First-principles data

SiC in Cm was studied in PET-OMAD-S (machine-learned potential), where its mean atomic volume equals 11 A^3/atom. Experiment gives SiC (R3m) a volume of 10.33 Å³/atom (diffraction).
A nitrogen atom occupying an oxygen lattice site (N_O) (site 5 of 5) in Y2GeSiO7 in Cm, no. 8 (site fraction 1/21) was studied in HSE06@PBE, where its calculated gap between the highest occupied and lowest unoccupied levels equals 3.001 eV, its total spin magnetic moment of the cell equals 1 μ_B and its maximum spin magnetic moment on a single atom equals 0.279 μ_B.
Within DFT (LDA), a nanosheet of alpha-GeS (5-layer) is found to have an ionization energy of 5.1 eV. As measured, GeS (orthorhombic layered, Pnma) has an ionisation energy of 5.74 eV (XPS).
InSb (001) in Pa-3, no. 205 (d_slab = 7.9 Å) was studied in DFT-PBE, where its ionization energy equals 4.4 eV. Experimentally, InSb (F-43m) has an ionisation energy of 4.77 eV (photothreshold).
Within PET-OMat-S (machine-learned potential), a neutral thallium monovacancy (V_Tl) in Na6TlBi in R-3m, no. 166 (32-atom cell, μ_i = μ_i(pure element)) is found to have a defect formation energy of 0.5 eV.
Within DFT-PBEsol, a neutral carbon interstitial defect (C_i) in NiSi2 in I4/mcm, no. 140 (biaxial ε_∥ = +0.8% on (001), 24 atoms/cell) is found to have a largest host-atom relaxation distance of 0.358 Å.
ZrSnO4 in P2_1/c, no. 14 was studied in r2SCAN+rVV10, where its mean atomic volume equals 11 A^3/atom.
Within rev-vdW-DF2, BiSeBr in Pnma (remark: doubtful: it relaxed to a cell whose proportions differ from the given one's by over 8%) is found to have a conduction-band effective mass of 0.30 m0.
A neutral Ti vacancy in ZrTi2N3 in I4/mmm (30-atom cell, from the pure elements) was studied in DFT-r2SCAN, where its defect formation energy equals 2.4 eV.
Within DFT-r2SCAN, Al2SbP in Cm is found to have an E_mix (ref. AlP and AlSb, both F-43m) of 50.76 meV/atom.
Within PBE+D3(BJ), a nanosheet of epsilon-GaTe (1 monolayer) is found to have a mean nearest-neighbour distance of 2.563 Å, a thickness between the outermost atoms of 5.002 Å and a length of lattice vector a of 4.084 Å.
InAl5N6 in C2/m was studied in DFT-PBE (remark: doubtful), where its conduction-band effective mass equals 0.36 m0.